In4GaAs2Sb3 in I-4m2, (100) surface, 8.9 Å film
functional: r2SCAN
IP: 4.71 eV

Zr3S2Te4 in R3
functional: LDA
remark: doubtful: it includes the strain energy of another functional's geometry
ΔEf: -1.13 eV/atom

V5S4 in I4/m
functional: r2SCAN
ΔEf: -1.06 eV/atom

Ba2Ga3Al4Si in P-4m2
functional: SG4
atomic volume: 21.7 Å³/atom

HgZn2S3 in P3m1
functional: TM
remark: doubtful: it includes the strain energy of another functional's geometry
ΔEf: -0.52 eV/atom

Y8CGe3Te4 in R-3m, neutral Te vacancy (V_{Te}) (site 2 of 2), supercell of 32 atoms
functional: SOGGA
remark: doubtful: the moment doesn't fit the electron count, so bands are partly filled on this k-mesh
net spin magnetisation per cell: 0.983 μB
highest spin magnetic moment among all atomic sites: 0.049 μB

orthorhombic copper metagermanate, atomically thin sheet, 1 monolayer
functional: HSE06+D3(BJ)
remark: not the ground state
theoretical bandgap energy: 3.37 eV
lab value: bulk CuGeO3 (orthorhombic chain germanate, Pmma): band gap = 3.5 eV (optical absorption)

ThTlTe2Br (001) in P21/m, d_slab = 9.1 Å
functional: PBEsol
theoretical Eg (direct): 1.780 eV

ZrPd6Zn in P4/mmm, neutral Zn vacancy (V_{Zn}), supercell size: 32 atoms, reference: pure elements
functional: r2SCAN+D3(BJ)
formation energy E_f: 2.72 eV

Ca2Cu3NiAs4 in P-4m2
functional: N12
density of states within about 0.4 eV of the Fermi energy: 0.385 states/eV per atom

Na2AuCoO4 (010) in Amm2, d_slab = 9.0 Å
functional: MACE-MPA-0 (machine-learned potential)
remark: not the ground state
γ_surf: 0.41 J/m²

MoSi2-type Ti2Pd in I4/mmm, Ga-on-Pd substitution (Ga_{Pd}), 1 out of 9
functional: N12
remark: doubtful: it includes the strain energy of another functional's geometry
energy of substitution: 0.27 eV

Fr3CuAg2Sb2 in C2/m
functional: r2SCAN
me*: 0.34 m_0

AuSnSb in R3
functional: SCAN
theoretical bandgap energy: 0.00 eV

WMoTe2SSe, atomically thin sheet
functional: PBE0@PBE
theoretical bandgap energy: 2.43 eV

NaCl-type thulium monoarsenide (110), d_slab = 6.1 Å
functional: LDA
spin polarisation near the Fermi level: -89.74 %
highest spin magnetic moment among all atomic sites: 1.465 μB

BaMnP2Se8 in P-3
functional: HSE06
highest spin magnetic moment among all atomic sites: 3.840 μB

K2Li2HfSe4 in C2/m, neutral Li vacancy (V_{Li}), supercell of 27 atoms
functional: HSE06
theoretical width of the largest electronic gap close to EF: 1.744 eV
theoretical HOMO-LUMO gap: 0.000 eV

Mg3Zr4 in P63/m, neutral Mg vacancy (V_{Mg}), supercell of 28 atoms
functional: r2SCAN
mean outward relaxation of the nearest neighbours around the defect: -0.004 angstrom
largest displacement magnitude among host-lattice atoms: 0.053 angstrom

MgCd2Hg2S5 in Imm2
functional: HSEsol
theoretical bandgap energy: 1.42 eV

ScAl2B3N6 in Cm, Ge substituting for Al (site 2 of 2), 1 in 6
functional: PET-OMat-S+D3(BJ) (machine-learned potential)
energy of substitution: 3.07 eV

Ca2IrZn6 in P-3m1
functional: PBEsol
atomic volume: 17.4 Å³/atom

Gd3Ag3Si2Ge in P-62m
functional: SevenNet-0 (machine-learned potential)
Debye temperature from elastic wave velocities: 236.1 K

Hf4S3Se3Te2 in P1, neutral Te-on-Se antisite (site 2 of 3), 24-atom cell, from the pure elements
functional: r2SCAN+D3(BJ)
formation energy E_f: 0.96 eV